compound  symmetry  system  functional  remark  top optical phonon [cm⁻¹]  measured
B1 rubidium fluoride  -  ε_biax = -1% in the (110) plane  RPBE+D3  without LO-TO splitting  147  unstrained RbF (Fm-3m): highest zone-centre phonon = 156 cm⁻¹ (far-infrared reflection)
ordered PbS0.25Se0.75  No. 25  space group Pmm2 prior to optimization  GFN1-xTB (tight binding)  without LO-TO splitting  234  -
ZrSi5N8  R-3m  -  PET-OMat-S (machine-learned potential)  without LO-TO splitting  908  -
fluorite-type cobalt disilicide  No. 225  uniaxial strain ∥ [110]: +3%, transverse dimensions constant  GFN1-xTB (tight binding)  without LO-TO splitting  317  -
GaAl2Sb3  No. 156  under 3 GPa  GGA-PBEsol  without LO-TO splitting  341  -
BC8 carbon  -  -  r²SCAN  without LO-TO splitting  1360  C (diamond, Fd-3m): highest zone-centre phonon = 1333 cm⁻¹ (single crystal, confocal micro-Raman)
wurtzite gallium mononitride  No. 186  under uniaxial strain of -2% in the [1-100] direction  GFN1-xTB (tight binding)  without LO-TO splitting  464  unstrained GaN (P63mc): highest zone-centre phonon = 692 cm⁻¹ (300 K, inelastic x-ray scattering)
Cd2HgTe3  I-4m2  -2.4% biaxial strain in the (001) plane, other dimensions held  r²SCAN  without LO-TO splitting  159  -